First-principles data

Measurements on unstrained ZnSe (zinc blende, F-43m) find a highest zone-centre phonon of 205 cm⁻¹ (powder, 300 K, Raman scattering). We ran DFT-PBEsol on zinc-blende ZnSe in F-43m (+1.5% uniaxial strain parallel to [111]) (remark: without LO-TO splitting) and found that its highest zone-center phonon frequency is 208 cm-1. When BiSb3S4Te2 in Cm is calculated with rVV10 (remark: without LO-TO splitting), the highest zone-center phonon frequency is 236 cm-1. When Ni2Cu3Al3 in P-62m is calculated with DFT (LDA), the density of states within about 0.2 eV of the Fermi level is 0.300 states/eV per atom. When Lu2NbVO8 in I-4 is calculated with BEEF-vdW, the formation energy is -3.1 eV/atom. We ran DFT-r2SCAN on InGa5As3Sb3 in P3m1 (+0.8% (0001) biaxial strain) (remark: without LO-TO splitting) and found that its highest zone-center phonon frequency is 252 cm-1. We ran GFN1-xTB (tight binding) on Ga4NP2As in Cm (+2.4% biaxial strain in the (001) plane) and found that its lowest optical phonon at the zone centre (negative if imaginary) is 65.34 cm⁻¹. We ran PET-OMat-S (machine-learned potential) on GaAl3PAs3 in Amm2 (+3% (001) biaxial strain) and found that its energy relative to the unstrained cell is 13.44 meV/atom and its mean in-plane stress, positive in tension is 3.043 GPa. When Mg2Zn3O5 in I-4m2 (-3% (001) biaxial strain) is calculated with DFT-r2SCAN, the energy relative to the unstrained cell is 8.551 meV/atom and the mean in-plane stress, positive in tension is -3.867 GPa. We ran MACE-MPA-0 (machine-learned potential) on Mg6Hf2ZrIn3 in C2/m (at 4 GPa) and found that its volume is 20 Å³/atom. We ran r2SCAN+D3(BJ) on Mg2Ga2O5 in R3m and found that its formation energy is -2.4 eV/atom. When Ag2CO3 (P21/m) is measured, the volume is 12.57 Å³/atom (diffraction). When Ag2CO3 in P21/m is calculated with r2SCAN+D4, the volume is 12 Å³/atom. We ran HISS on Y4Sc2WO12 in P1 and found that its bulk modulus is 164 GPa. We ran DFT-HSE06 on KTlPb2Cl6 in R3 and found that its lowest optical phonon at the zone centre (negative if imaginary) is 37.02 cm⁻¹. We ran rVV10 on ZnGa2PbN4 in Pmm2 and found that its computed band gap is 0.0 eV. We ran DFT-r2SCAN on Al5Bi2As2Sb in R3m and found that its mean electron effective mass is 0.08 m_e. We ran DFT-PBEsol on Cs3Rb2CuSb2 in R-3m (under +1.5% shear between [0001] and [11-20]) and found that its lowest optical phonon at the zone centre (negative if imaginary) is 32.32 cm⁻¹, its mean electronic relative permittivity is 7.227 and its long-wavelength refractive index (mean over directions) is 2.688. We ran DFT-r2SCAN on Pb2AlNbO6 in Fm-3m (remark: doubtful) and found that its mean electron effective mass is 0.67 m_e. When HfTi2AlB in P4/mmm (on the lattice of HfTi2InB) is calculated with BEEF-vdW, the density of states within about 0.2 eV of the Fermi level is 0.632 states/eV per atom. We ran GFN1-xTB (tight binding) on c-boron monophosphide (under +3% shear between [001] and [110]) and found that its energy relative to the unstrained cell is 5.332 meV/atom and its shear stress is 4.763 GPa. We ran EAM (force field) on Ta5W in P-3m1 and found that its lowest optical phonon at the zone centre (negative if imaginary) is 96.17 cm⁻¹. When CsLaLuF7 in Amm2 is calculated with DFT-r2SCAN, the density is 5.094 g/cm³, the mean distance to the nearest neighbour is 2.312 Å, the lattice constant a is 4.454 Å, the lattice constant b is 7.217 Å, the lattice constant c is 11.76 Å and the mean distance from the La site to its 7 nearest neighbours is 2.363 Å. We ran EAM (force field) on MgCuAl4 in C2/m (on the lattice of MgAgAl4) and found that its lowest optical phonon at the zone centre (negative if imaginary) is 65.15 cm⁻¹. We ran SG4 on NaLi2Zr3Rh3Sn3 in Imm2 and found that its formation energy is -0.7 eV/atom. We ran DFT-PBEsol on Ca4SSe3 in Pmmm and found that its formation energy is -2.1 eV/atom. When AuN2Te in P-1 is calculated with DFT (LDA), the mean electron effective mass is 0.73 m_e. We ran r2SCAN+D3(BJ) on Ga2Si2O7 in C2/m (at the lattice parameters of Al2Si2O7) and found that its computed band gap is 5.2 eV. We ran r2SCAN-L on IrAg3 in Pm-3m (remark: doubtful) and found that its density of states within about 0.2 eV of the Fermi level is 0.791 states/eV per atom and its mean Fermi velocity is 4.383 10⁵ m/s. We ran r2SCAN+D3(BJ)-ATM on Li2PdF3Cl in Amm2 and found that its volume is 14 Å³/atom. We ran rMS-RPBEl on LaCu2BiO2Se2 in P4mm (+0.5% (100) biaxial strain) and found that its volume is 18 Å³/atom. We ran PET-OMAD-S (machine-learned potential) on InB3Sb4 in R3m (at 10 GPa) (remark: without LO-TO splitting) and found that its highest zone-center phonon frequency is 663 cm-1. We ran r2SCAN+rVV10 on YCoGe in P4/nmm and found that its volume is 18 Å³/atom. We ran BLYP on SrMg2Y in P4/mmm and found that its density of states within about 0.2 eV of the Fermi level is 1.034 states/eV per atom, its mean Fermi velocity is 2.630 10⁵ m/s, its Drude plasma energy (mean over directions) is 2.854 eV, its Drude plasma energy (in the basal plane) is 3.134 eV, its Drude plasma energy (along c) is 2.188 eV and its resistivity times mean free path, ρλ (mean over directions) is 18.40 10⁻¹⁶ Ω m².